{"compound": "LiMgN", "space_group": "Pnma", "system": "-4.5% biaxial strain in the (100) plane, other dimensions held", "method": "LDA", "calculated E_gap [eV]": 2.23, "observed": "unstrained LiMgN (alloy, Fm-3m): band gap = 3.3 eV"}
{"compound": "trigonal TiSi₃O₈", "space_group": "P3m1", "system": "+4.5% biaxial strain in the (10-10) plane, other dimensions held", "method": "LDA", "calculated E_gap [eV]": 3.61}
{"compound": "rhombohedral Sc₄YAl₂N₇", "space_group": "R3m", "system": "at 8 GPa", "method": "optB88-vdW", "remark": "doubtful: the gap is so narrow that the bands may be crossed or inverted", "calculated E_gap [eV]": 0.10}
{"compound": "CsRbPb2Cl6", "space_group": "P4/mmm", "method": "PBE", "calculated E_gap [eV]": 2.23}
{"compound": "β-Sn₃N₄", "system": "-1.5% uniaxial strain along [0001]", "method": "LDA", "remark": "doubtful: so small a gap may close between the k-points", "calculated E_gap [eV]": 0.02, "observed": "unstrained Sn3N4 (γ, spinel, Fd-3m): band gap = 1.6 eV (direct, approximate)"}
{"compound": "tetragonal SrCaBr₄", "space_group": "P4/nmm", "system": "on the lattice of SrPbBr4", "method": "HSE06@PBE", "calculated E_gap [eV]": 3.96}
{"compound": "Na5AgTe3", "space_group": "P-62m", "method": "HSE06@PBE", "calculated E_gap [eV]": 1.38}
{"compound": "zinc-blende CdS", "space_group": "F4̄3m", "method": "HSEsol", "calculated E_gap [eV]": 2.04, "observed": "band gap = 2.42 eV (sphalerite, 298 K)"}
{"compound": "trigonal AlB₂P₃", "space_group": "P3m1", "method": "GLLB-SC", "calculated E_gap [eV]": 0.73}
{"compound": "tetragonal BaPbTi₂O₆", "space_group": "P4/mmm", "system": "on the lattice of BaPbHf2O6", "method": "HSE06", "calculated E_gap [eV]": 2.80}
{"compound": "tetragonal Ba₄Al₂TaNbO₁₂", "space_group": "I4/mmm", "method": "PBEsol", "calculated E_gap [eV]": 0.56}
{"compound": "orthorhombic Cs₂S₃", "space_group": "Cmc2₁", "method": "PBEsol", "calculated E_gap [eV]": 1.29}
{"compound": "tetragonal MnCd₂S₃", "space_group": "I4̄m2", "method": "r2SCAN+rVV10", "calculated E_gap [eV]": 1.65}
{"compound": "graphane (CH)", "space_group": "P3̄m1", "method": "GW (G0W0@PBE)", "calculated E_gap [eV]": 5.73}
{"compound": "zinc-blende CdTe", "space_group": "F-43m", "system": "-4.5% uniaxial strain along [111]", "method": "r2SCAN+rVV10", "calculated E_gap [eV]": 1.01, "observed": "unstrained CdTe (zinc blende, F-43m): band gap = 1.5 eV"}
{"compound": "2H-WSe₂", "system": "-3.6% uniaxial strain along [0001], other dimensions held", "method": "optB88-vdW", "calculated E_gap [eV]": 0.89, "observed": "unstrained WSe2 (P63/mmc): band gap = 1.35 eV (295 K, optical absorption and photoresponse)"}
{"compound": "orthorhombic MgZnO₂", "space_group": "Pmm2", "system": "Pmm2 order", "method": "revPBE+D3(BJ)", "calculated E_gap [eV]": 1.71, "observed": "Mg0.5Zn0.5O (alloy): band gap = 4.5 eV (film)"}
{"compound": "rhombohedral CuIn₂", "space_group": "R3m", "method": "PBEsol", "calculated E_gap [eV]": 0.00}
{"compound": "rutile GeO2", "space_group": "P42/mnm", "system": "at 3 GPa", "method": "HSE06@PBE", "calculated E_gap [eV]": 3.59, "observed": "GeO2 (rutile, P42/mnm) at ambient pressure: band gap = 4.68 eV (10 K, optical absorption)"}
{"compound": "trigonal HgTe", "space_group": "P3₂21", "system": "at 2 GPa", "method": "GW (G0W0@PBE)", "calculated E_gap [eV]": 0.80, "observed": "HgTe (phase not stated) at ambient pressure: band gap = 0.0 eV (zero-gap material)"}
{"compound": "In3BP2As2", "space_group": "Pm", "method": "PBE+D3", "calculated E_gap [eV]": 0.00}
{"compound": "EuSe", "space_group": "Fm-3m", "method": "r²SCAN", "calculated E_gap [eV]": 0.00, "observed": "band gap = 1.8 eV (NaCl structure, 4f7 to 4f6(5d6s)1 gap)"}
{"compound": "trigonal GaAlN₂", "space_group": "P3m1", "system": "on the lattice of InAlN2", "method": "GW (G0W0@PBE)", "calculated E_gap [eV]": 2.24}
{"compound": "orthorhombic Ta₂Nb₃C₂N₃", "space_group": "Amm2", "system": "+1% biaxial strain in the (001) plane", "method": "PBE", "calculated E_gap [eV]": 0.00}